Computed values

Formula, Symmetry, System, Functional, Remark, Result, lab value
monoclinic MnVSi2, "P21, monoclinic", -, DFT-PBE, -, magnetization M 0.23 Bohr magnetons per atom, -
CaSn2ZnO4, I4mm, -, PBE+D3(BJ), -, effective mass of electrons 0.36 mₑ, -
Sr2ZrTiO6, I4/m, +0.5% uniaxial strain along [001], r²SCAN+D3(BJ)-ATM, -, theoretical band gap 3.11 eV, -
tetragonal HfTiZr2O8, "I-42m, tetragonal", +0.75% biaxial strain in the (110) plane, PET-OMat-S (machine-learned potential), -, energy relative to the unstrained structure 0.565 meV atom⁻¹; mean in-plane stress σ∥ (positive = tensile) 1.007 GPa, -
CdMg4O5, I-4m2, -, DFT-PBEsol, without LO-TO splitting, highest Γ-point phonon frequency 638 cm^-1, -
tetragonal La2CuVO6, "P4/mmm, tetragonal", -, PET-OMat-S (machine-learned potential), -, bulk modulus B0 164 GPa, -
hexagonal GdAuIn, "P-62m, hexagonal", -, DFT-r2SCAN, doubtful, average DOS within approximately ±0.2 eV of the Fermi level 0.369 states/eV per atom; spin polarisation near the Fermi level -11.96 %, -
C40 chromium disilicide, "P6222, hexagonal", +3% uniaxial strain along [0001], vdW-DF-cx, -, volume per atom 12.0 Å³/atom, unstrained CrSi2 (P6422): volume 12.02 Å³/atom (diffraction)
monoclinic MoW3Te8, "Pm, monoclinic", -3.6% uniaxial strain along [100], PBE+D3(BJ), "doubtful: the cells may differ in a second way, such as a distortion that only some of them made, so their differences needn't come from the stated change", unit cell dimension a 6.077 angstrom; cell parameter along the b axis 3.510 angstrom; c-axis length 13.73 angstrom; ρ_calc 9.486 g/cm3; mean nearest-neighbor separation 2.734 angstrom; maximum distance from Te to its first-shell neighbors 2.798 angstrom, -
cubic magnesium metastannate, "Pm-3m, cubic", -, PET-OMat-S (machine-learned potential), -, lowest optical-branch frequency at the BZ center (negative for an imaginary mode) -251.1 cm^-1, -
LaTiTaO6, Pna21, -, PET-OMAD-S+D3(BJ) (machine-learned potential), -, volume per atom 12.5 Å³/atom, -
orthorhombic WMo3S8, "Imm2, orthorhombic", -0.5% biaxial strain in the (010) plane, PET-OMat-S+D3(BJ) (machine-learned potential), -, energy relative to the unstrained structure 0.691 meV atom⁻¹; mean in-plane stress σ∥ (positive = tensile) -1.316 GPa, -
ScPb2PS6, Fm-3m, at 2 GPa, DFT-PBEsol, -, volume per atom 20.0 Å³/atom, -
rhombohedral Al2AsSb, "R3m, rhombohedral", +0.8% biaxial strain in the (10-10) plane, MACE-MPA-0+D3(BJ) (machine-learned potential), -, volume per atom 25.7 Å³/atom, -
trigonal TiMoN2, "P3m1, trigonal", -, PET-MAD-S 1.6 (machine-learned potential), -, E_form -1.14 eV atom⁻¹, -
trigonal K2BiAsSnS6, "P3, trigonal", +2% biaxial strain in the (0001) plane, DFT-r2SCAN, -, unit cell dimension a 6.966 angstrom; c-axis length 7.322 angstrom; ρ_calc 3.633 g/cm3; mean nearest-neighbor separation 2.582 angstrom; d_min(As–first shell) 2.303 angstrom; maximum distance from As to its first-shell neighbors 2.303 angstrom, -
petedunnite (CaZnSi2O6), C2/c, -, rigid-ion Morse (force field), -, volume per atom 11.1 Å³/atom, "volume 11.10 Å³/atom (298 K, diffraction)"
orthorhombic TaW3, "Cmmm, orthorhombic", -, EAM (force field), -, bulk modulus B0 277 GPa, -
tetragonal Ca3Ti2SnO9, "P4/mmm, tetragonal", on the lattice of Pb3Ti2SnO9, DFT-PBEsol, -, mean nearest-neighbor separation 2.117 angstrom; average nearest-neighbor distance at the 12-coordinate Ca site 2.811 angstrom, -
orthorhombic NbAl, "Cmme, orthorhombic", -, PET-OMat-S (machine-learned potential), -, volume per atom 17.2 Å³/atom, -
gallium nitride, -, -, DFT-PBE, -, volume per atom 11.7 Å³/atom, volume 11.52 Å³/atom (diffraction)
rhombohedral cadmium chloride, "R-3m, rhombohedral", -1% uniaxial strain along [11-20], DFT (LDA), -, volume per atom 22.9 Å³/atom, unstrained CdCl2 (R-3m): volume 24.94 Å³/atom (diffraction)
tetragonal TiTa, "I41/amd, tetragonal", -, MACE-MPA-0 (machine-learned potential), -, volume per atom 17.4 Å³/atom, -
tetradymite-type Sb2SeTe2, "R-3m, rhombohedral", +1.6% biaxial strain in the (0001) plane, rev-vdW-DF2, -, energy relative to the unstrained structure 3.545 meV atom⁻¹; mean in-plane stress σ∥ (positive = tensile) 1.089 GPa, -